{"compound": "IrCoSc₂", "space_group": "Fm3̄m", "method": "DFT (r2SCAN)", "maximum local magnetic moment [μB]": 1.34, "magnetisation μ0M [T]": 0.00, "magnitude of the spin polarization at the Fermi level [%]": 0.00, "energy by which FM order is favored over the best competing order [meV per magnetic atom]": -29}
{"compound": "Zn3Sb2Se6", "space_group": "I-43m", "system": "temperature: 900, bands: hse06, carriers: electrons, doping: 19", "method": "AMSET without the carriers' screening of phonons (r2SCAN's bands fitted to HSE06's, with spin-orbit coupling)", "thermoelectric power from AMSET for 10¹⁹ electrons/cm³ at 900 K [μV/K]": -477, "n-type PF_max at 900 K calculated with AMSET [μW/(cm K²)]": 5.5, "maximum n-type power factor along the best axis at 900 K (AMSET) [μW/(cm K²)]": 5.5, "n-type power factor anisotropy at 900 K (AMSET, best-axis peak over worst-axis value at the same doping)": 1.0, "maximum n-type thermoelectric figure of merit at 900 K for an assumed κL": 0.43}
{"compound": "AuNa₃B₃H₃", "space_group": "Im3̄", "method": "DFT (r2SCAN)", "absolute reflectance anisotropy between polarizations at 555 nm [points]": 0}
{"compound": "Hg₆Mg₂Ca", "space_group": "P3̄m1", "method": "DFT-PBEsol", "bulk modulus B0 [GPa]": 52}
{"compound": "Cd₁₇Ge₂Te₁₇", "space_group": "Pmm2", "system": "gap: HSE06, wavelength: 589, thickness: 500", "method": "r2SCAN+rVV10", "calculated EP at the smallest direct gap [eV]": 1.00}
{"compound": "Zn₂MgSe₃", "space_group": "Cc", "method": "DFT (r2SCAN)", "calculated minimum direct energy gap [eV]": 2.30}
{"compound": "Ag₂Zr", "space_group": "I4/mmm", "system": "start: r²SCAN", "method": "G0W0 from r2SCAN", "inelastic lifetime τ of 2 eV electrons in the G0W0 approximation [fs]": 3.5, "electron inelastic mean free path λ at 2 eV in the G0W0 approximation [nm]": 1.3, "quasihole lifetime at 2 eV from one-shot GW [fs]": 5.8, "G0W0 hole inelastic mean free path at 2 eV [nm]": 3.1, "electron inelastic mean free path λ at 5 eV in the G0W0 approximation [nm]": 0.6}
{"compound": "ZnB12C2", "space_group": "Imma", "method": "DFT (r2SCAN)", "elastic shear modulus [GPa]": 189, "Young modulus [GPa]": 448}
{"compound": "PtFeP₆(100) surface", "space_group": "Pn3̄", "system": "NM calculation", "method": "DFT (r2SCAN)", "surface energy [J/m^2]": 1.4}
{"compound": "ZrIBr", "space_group": "R3m", "system": "temperature: 900, bands: hse06, carriers: holes, doping: 19", "method": "perturbation theory (r2SCAN)", "electronic dielectric constant supplied to AMSET": 10.1}
{"compound": "Cs₅SiBiAs₂(101̄) surface", "space_group": "P2₁/m", "method": "DFT (r2SCAN)", "remark": "perhaps lowered by a distortion", "surface energy [J/m^2]": 0.1}
{"compound": "MgBa₃Te₂S₃", "space_group": "P6₃/m", "method": "hybrid DFT (HSE06)", "calculated minimum direct energy gap [eV]": 1.25}
{"compound": "RaAu", "space_group": "Pm-3m", "method": "isotropic Eliashberg theory in r2SCAN", "isotropic Eliashberg Tc (r2SCAN) [K]": 0.8}
{"compound": "Gd5Ru2O12", "space_group": "C2/m", "method": "DFT (r2SCAN)", "elastic shear modulus [GPa]": 69, "Young modulus [GPa]": 182}
{"compound": "In4Sn2RuSi2O9", "space_group": "I4/mmm", "method": "r2SCANh", "calculated minimum direct energy gap [eV]": 2.07, "calculated band gap with SOC [eV]": 2.01, "volumetric mass density [g/cm3]": 6.80, "E_hull (compound itself excluded from the hull) [meV/atom]": 59}
{"compound": "Ca122(011̄1) surface", "space_group": "P3̄m1", "method": "DFT (r2SCAN)", "workfunction [eV]": 3.9, "experiment": "CaFe2As2 (122-type iron arsenide, I4/mmm): work function = 2.7 eV ((001) face, photoemission spectroscopy)"}
{"compound": "InCsTe₂", "space_group": "I4/mcm", "system": "temperature: 300", "method": "Boltzmann equation in the hybrid HSE06", "direction-averaged lattice thermal conductivity κ_lat at 300 K from the HSE06 phonon BTE [W m-1 K-1]": 0.87, "lattice thermal conductivity along the least conductive direction at 300 K (BTE, HSE06) [W m-1 K-1]": 0.43, "ratio of maximum to minimum directional lattice thermal conductivity at 300 K from the Boltzmann transport equation with HSE06": 4.06, "mode-averaged relative phonon linewidth ⟨Γ/ω⟩ (HSE06 + BTE, 300 K) [%]": 3.23, "fractional contribution of the wave-like channel to κph at T = 300 K (BTE, HSE06 force constants) [%]": 7.25}
{"compound": "InYTe₃", "space_group": "Fddd", "method": "DFT (r2SCAN)", "magnetic moment [Bohr magnetons per atom]": 0.0}
{"compound": "Ba₂AgSc₂Ge₂VO₁₂", "space_group": "I4₁/acd", "method": "DFT (r2SCAN)", "average volume per atom [Å^3/atom]": 14}
{"compound": "ordered Mg₀.₂₅Hg₀.₇₅Se", "space_group": "P4̄3m", "method": "r2SCAN+rVV10", "magnetic moment [Bohr magnetons per atom]": 0.0}
{"compound": "Ag₂BaSiO₄", "space_group": "I222", "method": "r2SCANh", "magnetic moment [Bohr magnetons per atom]": 0.0}
{"compound": "ScSbSe₃", "space_group": "Pnma", "method": "r2SCAN+rVV10", "volumetric mass density [g/cm3]": 5.10, "E_hull (compound itself excluded from the hull) [meV/atom]": 4, "cohesive energy (E_coh) [eV per atom]": 4.14}
{"compound": "ScLiSe₂", "space_group": "I4₁/amd", "system": "NM calculation", "method": "DFT (r2SCAN)", "calculated minimum direct energy gap [eV]": 1.28}
{"compound": "Mn2FeN3", "space_group": "I4/mmm", "system": "(110) surface", "method": "DFT (r2SCAN)", "surface energy [J/m^2]": 0.8}